Computed values

1. alpha-lead(II) oxide (P4/nmm), uniaxial strain ∥ [100]: -0.8%: rVV10 calculated band gap 1.19 eV [experimental value: unstrained PbO (α, P4/nmm): band gap = 1.96 eV (direct)]
2. rhombohedral WTe2 (tungsten ditelluride) (R3m): LDA calculated band gap 0.84 eV [experimental value: WTe2 (Pmn21): band gap = 0.07 eV (nanostructure, 1 layer, micro-focus laser ARPES at 30-40 K)]
3. Ba2ZnTeO6 (Fm-3m): HSE06 calculated band gap 2.62 eV [experimental value: Ba2ZnTeO6 (12-layer polytype, R-3m): band gap = 3.52 eV (powder, UV-visible absorption)]
4. tetragonal IrNb4 (I4/m): HISS calculated band gap 0.00 eV
5. tetragonal AuRh (P4/mmm): PBEsol+DMFT calculated band gap 0.00 eV
6. BaLaS2F (P4/nmm), +1% biaxial strain in the (100) plane: PBEsol calculated band gap 0.33 eV
7. rhombohedral Mg3Se5Sn2 (R-3m): r2SCANh calculated band gap 1.15 eV
8. orthorhombic Pb3Rh5 (Cmmm): LDA calculated band gap 0.00 eV
9. monoclinic Ba2Li2S5Zr (C2/m): r²SCAN calculated band gap 1.36 eV
10. ScAlSe2O6F2 (Pm): DSH calculated band gap 6.92 eV
11. Cd6SeSTe4 (C2): PBEsol (remark: doubtful: it relaxed to a cell whose proportions differ from the given one's by over 8%) calculated band gap 0.00 eV
12. rhombohedral Ta2Ti2W3 (R-3m): r²SCAN calculated band gap 0.00 eV